Simulation summary

At the r2SCAN level, monoclinic Sc$_6$Sb$_5$Se (C2/m) shows a volume per atom of 24.6 Å^3/atom.
According to r2SCAN+rVV10, orthorhombic CaRhCu (Imma) has a volume per atom of 16.7 Å^3/atom.
According to r2SCAN, cubic zirconium monochloride (Fm-3m) (treated as non-magnetic) has a volume per atom of 18.1 Å^3/atom. Measurements on ZrCl (R-3m) find a volume of 22.37 Å³/atom (diffraction).
At the PBEsol level, Zr2PbC (P63/mmc) shows a volume per atom of 18.2 Å^3/atom.
At the r2SCAN+rVV10 level, monoclinic C$_6$O$_2$N$_4$F$_6$ (P2$_1$/c) shows a volume per atom of 11.6 Å^3/atom.
At the r2SCAN level, SrGa2As2 (P2/m) shows a volume per atom of 24.4 Å^3/atom.
According to r2SCAN+U, rhombohedral BiFe(BO$_3$)$_2$ (R-3) has a volume per atom of 10.8 Å^3/atom.
According to r2SCAN, KSmF4 (Pnma) has a volume per atom of 14.6 Å^3/atom. As measured, it has a volume of 15.10 Å³/atom (diffraction).